First-principles data

According to PBE+D3(BJ), trigonal Te (at 6 GPa) (remark: without LO-TO splitting) has a top optical phonon of 132 cm-1. Experiment gives Te (crystalline tellurium, P3121) at ambient pressure a highest zone-centre phonon of 142 cm⁻¹ (Raman scattering).